DFT results

At the DFT (LDA) level, Ti3IrGa5 (#189) shows an average volume per atom of 15.0 Å3/atom.
According to DFT-PBEsol, Sc2SiO5 (I41/amd) has an average electron effective mass of 0.75 m_0.
At the BLYP level, alpha-Li2O (+3% uniaxial strain along [001]) (remark: without LO-TO splitting) shows a highest phonon wavenumber at q = 0 (without LO–TO splitting) of 514 1/cm. Measurements on unstrained Li2O (antifluorite, Fm-3m) find a highest zone-centre phonon of 520 cm⁻¹ (powder, Raman spectroscopy).
According to HSE06+D3(BJ), SiP (#160) has a computed VBM–CBM gap of 0.84 eV. Experiment gives SiP (Cmc21) a band gap of 1.71 eV.
At the DFT-PBEsol level, ordered Rb0.5Cs0.5IO3 (#6) shows a lowest zone-centre optic mode frequency (negative when imaginary) of 44.83 1/cm, an ε_∞ (isotropic average) of 3.793 and a direction-averaged n(0) of 1.948.
At the TM level, Ba2SrSi6 (#148) shows a N(E) within ~0.4 eV of E_F of 0.328 states/eV per atom and an energy relative to the composition-weighted average of BaSi2 and SrSi2 in their P-3m1 forms of 6.706 meV per atom.
At the DFT (r2SCAN) level, Mg2LaAgF8 (I4/mmm) shows a static dielectric constant of 14.0.
According to PET-OMAD-S (machine-learned potential), HfVW2 (F-43m) (remark: without LO-TO splitting) has a highest phonon wavenumber at q = 0 (without LO–TO splitting) of 231 1/cm.
According to DFT (r2SCAN), SnSi5 (Imm2) (-4.5% uniaxial strain along [001]) has a strain energy of 15.72 meV per atom and a uniaxial stress (tension positive) of -4.832 GPa.
According to PET-MAD-S 1.6 (machine-learned potential), Ag5Sn (#155) has a VRH shear modulus G of 24.65 GPa, a VRH Young's modulus of 67.39 GPa, an elastic constant C11 of 117.1 GPa, an elastic constant C12 of 77.78 GPa, an elastic constant C13 of 59.21 GPa and an elastic constant C33 of 134.9 GPa.
According to DFT (LDA), TiTe4 (#124) has a heat of formation of -0.44 eV per atom.
According to DFT (r2SCAN), SrTiN2 (I-42d) has an average volume per atom of 15.6 Å3/atom.